| Compound | Space group | Method | Result | expt. |
|---|---|---|---|---|
| double perovskite barium magnesium tungstate | Fm$\bar{3}$m | HSE06 | theoretical least direct gap 4.39 eV; theoretical band gap with spin-orbit coupling 4.32 eV; theoretical least direct gap with spin-orbit coupling 4.38 eV | - |
| Na2AgPuI6 | R3 | r²SCAN+U | mean Bader basin volume (Na) 10.4 Å³; mean Bader basin volume (Ag) 22.0 Å³; mean Bader basin volume (Pu) 23.1 Å³; mean Bader basin volume (I) 52.1 Å³ | - |
| monoclinic BaSb$_2$ | P2$_1$/m | r²SCAN+rVV10 | wavelength (dip in reflectance) 650 nm; reflectance (dip in reflectance) 40 % | - |
| orthorhombic Ba$_6$AgGa$_2$ | Immm | r²SCAN | states at the Fermi level per eV per atom of its element (Ba 5d) 0.73; states at the Fermi level per eV per atom of its element (Ag 4d) 0.014; states at the Fermi level per eV per atom of its element (Ga 4s) 0.031; states at the Fermi level per eV per atom of its element (Ga 4p) 0.76 | - |
| BaAg2SiSe2S2 | C2 | r²SCAN+rVV10 | distance to the next valence band 1.41 eV | - |
| monoclinic Rb$_3$U$_2$PuTe$_6$ | C2/m | r²SCAN+rVV10 | mean electron effective mass 2.10 m_e | - |
| triclinic C$_4$H$_{20}$MnN$_4$O$_{18}$V$_6$ | P$\bar{1}$ | r²SCAN+U+rVV10 | formation energy -1.3 eV/atom | - |
| hexagonal titanium monotelluride (TiTe) | P6$_3$/mmc | r²SCAN | volume 23 Å³/atom | volume = 20.34 Å³/atom (diffraction) |